When YMgLa<sub>2</sub> [Fm-3m] is calculated with BLYP, the density of states within about 0.2 eV of the Fermi energy is 1.482 states/eV per atom, the mean Fermi velocity ⟨v<sub>F</sub>⟩ is 2.735 10⁵ m/s, the C<sub>11</sub> is 31.61 GPa, the C<sub>12</sub> is 31.84 GPa and the C<sub>44</sub> is 28.34 GPa. When CoIrNi<sub>4</sub>Cu<sub>2</sub> [I4/mmm] is calculated with DFT-PBEsol, the mixing enthalpy with respect to P4/mmm CoNi<sub>2</sub>Cu and P4/mmm IrNi<sub>2</sub>Cu is -2.065 meV per atom, the VRH Poisson's ratio is 0.299, the aggregate compressional wave velocity V<sub>P</sub> is 5.618 km/s, the aggregate shear-wave velocity V<sub>S</sub> is 3.009 km/s and the Debye temperature Θ<sub>D</sub> from the average sound velocity is 448.2 K. We ran DFT-PBEsol on SrNiCuZn [R3m] and found that its softest optical mode frequency at q = 0 (negative if unstable) is 68.15 cm-1. We ran DFT (LDA) on ordered Mg<sub>0.2</sub>Cd<sub>0.8</sub>Te [R3m] ([1-100] axis strained uniaxially by +2.25%) and found that its average volume per atom is 33.7 Å3/atom. When LuCuOS [P4/nmm] (at 5 GPa) is calculated with DFT-r2SCAN, the total (electronic + ionic) dielectric constant is 17.9. When Al<sub>2</sub>AsBi [I-42d] is calculated with DFT-HSE06, the average volume per atom is 27.0 Å3/atom. We ran DFT-PBEsol on Ca<sub>2</sub>BiIO<sub>6</sub> [R3] (remark: doubtful: two programs disagree under PBEsol) and found that its formation energy is -1.74 eV/atom. When RuCo2Ni2 [R-3m] (+1.6% biaxial strain in the (0001) plane, other dimensions held) is calculated with HISS, the calculated band gap E<sub>g</sub> is 0.00 eV. When Cd3SnSe4 [I-42m] is calculated with DFT-PBEsol (remark: without LO-TO splitting), the ω<sub>max</sub>(Γ) is 176 cm-1. We ran AM05 on Ba2Pd [I4/mmm] and found that its calculated band gap E<sub>g</sub> is 0.00 eV. When BaAg<sub>2</sub>AuZn [I4mm] is calculated with DFT-HSE06 (remark: doubtful: it includes the strain energy of another functional's geometry), the formation energy is -0.29 eV/atom. When alpha-SnS [Pnma] is calculated with WC, the calculated smallest direct gap is 1.107 eV. As measured, it has a smallest direct gap of 1.23 eV (20 K, photoreflectance). We ran DFT-PBEsol on Nb4N5 [I4/m] (-1.6% biaxial strain in the (001) plane) (remark: without LO-TO splitting) and found that its ω<sub>max</sub>(Γ) is 707 cm-1. We ran DFT-HSE06 on zinc blende BeTe and found that its calculated smallest direct gap is 4.487 eV. Experiment gives it a smallest direct gap of 4.1 eV (zinc blende, 300 K, optical reflection). When CrGe [P2<sub>1</sub>3] (+1.5% biaxial strain parallel to (001), zero out-of-plane strain) is calculated with DFT-PBEsol, the density of states within about 0.2 eV of the Fermi energy is 0.953 states/eV per atom, the electron spin polarization in an energy window around E<sub>F</sub> is 36.14 %, the maximum spin magnetic moment on a single atom is 0.851 μ_B, the strain-induced change in total energy is 7.188 meV per atom and the average in-plane stress (tensile positive) is 5.698 GPa. When ordered TiMoGe<sub>0.5</sub>Si<sub>0.5</sub> [P4mm] (cell parameters taken from Ti<sub>2</sub>V<sub>2</sub>GeSi) is calculated with rev-vdW-DF2, the density of states within about 0.2 eV of the Fermi energy is 0.599 states/eV per atom. We ran DFT-HSE06 on SrAg2Sn3 [P6/mmm] and found that its density of states within about 0.2 eV of the Fermi energy is 0.265 states/eV per atom, its arithmetic mean of the Voigt and Reuss shear moduli is 17.43 GPa, its aggregate Young's modulus Y (VRH) is 47.10 GPa, its C<sub>11</sub> is 91.44 GPa, its C<sub>12</sub> is 33.58 GPa and its C<sub>13</sub> is 28.07 GPa. When ordered Sn<sub>0.5</sub>Ge<sub>0.5</sub>O [P4/nmm] ([100] axis strained uniaxially by +1%) is calculated with DFT (LDA), the calculated smallest direct gap is 1.916 eV. We ran DFT-PBEsol on InAl5As3Bi3 [P3m1] and found that its average volume per atom is 28.1 Å3/atom. We ran DFT-r2SCAN on Y<sub>3</sub>S<sub>2</sub> [R-3m] and found that its D<sub>calc</sub> is 4.525 g/cm3, its average nearest-neighbour interatomic distance is 2.764 angstrom, its lattice parameter a is 3.843 angstrom, its unit-cell parameter c is 28.48 angstrom and its mean radius of the first coordination shell around the yttrium site is 2.768 angstrom. We ran SCAN on Mo3RhAl4 [Cmmm] (on the lattice of Ru3RhAl4) and found that its density of states within about 0.2 eV of the Fermi energy is 0.628 states/eV per atom. When ScAlO<sub>3</sub> [P2<sub>1</sub>/m] is calculated with DFT (LDA), the average volume per atom is 11.5 Å3/atom. Measurements on ScAlO3 (Pnma) find a volume of 9.30 Å³/atom (283 K, diffraction). When SiF<sub>4</sub> [I-43m] is calculated with r²SCAN+D3(BJ) (remark: doubtful: two programs disagree under rVV10), the average volume per atom is 14.8 Å3/atom. Experimentally, it has a volume of 15.83 Å³/atom (diffraction). We ran r²SCAN+rVV10 on ordered HgS<sub>0.5</sub>Te<sub>0.5</sub> [P-4m2] (biaxially strained by +3% in the (001) plane) and found that its calculated band gap E<sub>g</sub> is 0.00 eV.